formula & symmetry & system & functional & remark & result & lab value \\
\hline
ordered In₀.₂Ga₀.₈P₀.₆As₀.₄ & I4̄m2 & - & mBEEF & - & average electron effective mass 0.09 m_0 & - \\
TiCrNiAl & F4̄3m & +2.4% strain along [001], no Poisson relaxation & DFT (LDA) & - & D(E) averaged from about 0.2 eV below to about 0.2 eV above EF 1.745 states/eV per atom; average vF 1.547 10⁵ m/s; spin polarization near EF -49.94 %; maximum local spin moment 2.704 μ_B & - \\
Ga₆AlAs₇ & I4̄m2 & - & GW (G0W0@r²SCAN) & - & computed lowest direct bandgap 1.616 eV & - \\
YbRu₂P₂ & I4/mmm & - & DFT (PBEsol) & - & enthalpy of formation -1.05 eV per atom & - \\
TiS & P63/mmc & -3.6% uniaxial strain along [1-100] & PBEsol+DMFT & - & computed VBM–CBM gap 0.00 eV & - \\
CuScSn & P63mc & on the lattice of CuTiSn & DFT (PBEsol) & without LO-TO splitting & highest-frequency Γ mode without LO–TO splitting 321 cm-1 & - \\
ordered In₀.₂Al₀.₈Sb₀.₈As₀.₂ & Cm & - & DFT (PBEsol) & - & average electron effective mass 0.23 m_0 & - \\
SiO₂ & C222₁ & +1.5% [001] uniaxial strain & PET-MAD-S 1.6 (machine-learned potential) & - & atomic volume 15.1 Å³ per atom & unstrained SiO2 (C2221): volume 15.08 Å³/atom (diffraction) \\
Cd4Zn4S5Se3 & P3m1 & - & DFT (PBEsol) & - & enthalpy of formation -0.65 eV per atom & - \\
HfAuGa & P6̄m2 & - & SCAN+rVV10 & doubtful: it relaxed to a cell whose proportions differ from the given one's by over 8% & D(E) averaged from about 0.4 eV below to about 0.4 eV above EF 0.243 states/eV per atom & - \\
MoZn2Al & P4/mmm & +4.5% shear strain between [100] and [001] & DFT (r2SCAN) & - & mean nearest-neighbour distance 2.662 angstrom; minimum first-shell coordination distance d_min of Zn 2.662 angstrom; longest center-to-vertex distance in the Zn coordination polyhedron 2.813 angstrom & - \\
ordered FrRb₃Te₁.₅Se₀.₅ & Fmm2 & - & LDA+SOC & doubtful: it includes the strain energy of another functional's geometry & enthalpy of formation -0.99 eV per atom & - \\
SrIrCuZn & R3m & - & PET-MAD-S 1.6 (machine-learned potential) & - & enthalpy of formation -0.27 eV per atom & - \\
Cd₂TiSe₂S₂ & Fmm2 & - & DFT (r2SCAN) & - & enthalpy of formation -0.95 eV per atom & - \\
ordered Cs₀.₅Rb₀.₅LiSe & P4mm & - & PET-OMat-S (machine-learned potential) & - & atomic volume 28.8 Å³ per atom & - \\
NaLiSe & P42/mmc & - & DFT (PBEsol) & - & incompressibility 30 GPa & - \\